First-principles data

orthorhombic ZrLaC in Pmmn, #59 was studied in PBEsol (remark: doubtful), where its Drude plasma energy (mean over directions) equals 3.121 eV.
Within rVV10, triclinic TaCsOBrCl$_{3}$ in P1, #1 is found to have a lattice constant a of 3.973 Å, a lattice constant b of 6.559 Å, a lattice constant c of 8.088 Å, a density of 4.521 g/cm³ and a mean distance to the nearest neighbour of 2.414 Å.
orthorhombic PdV$_{5}$ in Cmmm, #65 was studied in HSE06 (remark: without LO-TO splitting), where its highest zone-center phonon equals 304 cm-1.
Within AM05, cubic CoSnGe in F$\bar{4}$3m, #216 is found to have a lowest optical phonon at the zone centre (negative if imaginary) of 158.8 cm⁻¹.
Within PET-OMat-S+D3(BJ) (machine-learned potential), rhombohedral CsBrF$_{6}$ in R$\bar{3}$m, #166 is found to have a volume of 19.2 Å³/atom. When CsBrF6 (R-3) is measured, the volume is 17.48 Å³/atom (diffraction).
Within HSE06, tetragonal GaAgTi in P4/nmm, #129 is found to have a calculated band gap of 0.00 eV.
Within r2SCAN, Ga5AlN4As2 in P3m1 is found to have a formation energy of -0.08 eV/atom.
Within HSE12s, MgLaCu2 in Fm-3m (+1.2% biaxial strain in the (111) plane) (remark: doubtful) is found to have an energy relative to the unstrained cell of 0.541 meV/atom.
rhombohedral LaHCl$_{2}$ in R3m, #160 was studied in HSE06+D3 (remark: without LO-TO splitting), where its highest zone-center phonon equals 1108 cm-1.
Within PBEsol, orthorhombic SnMgS$_{3}$ in Pnma, #62 is found to have a transverse speed of sound in a polycrystal of 2.130 km/s and an elastic Debye temperature of 262.7 K.
trigonal Ni$_{2}$AlMo$_{3}$ in P3m1, #156 was studied in PBEsol, where its lowest optical phonon at the zone centre (negative if imaginary) equals -42.06 cm⁻¹.
Within PET-OMAD-S (machine-learned potential), ilmenite-type MgGeO$_{3}$ in R$\bar{3}$, #148 is found to have a volume of 9.8 Å³/atom. Experiment gives it a volume of 9.67 Å³/atom (diffraction).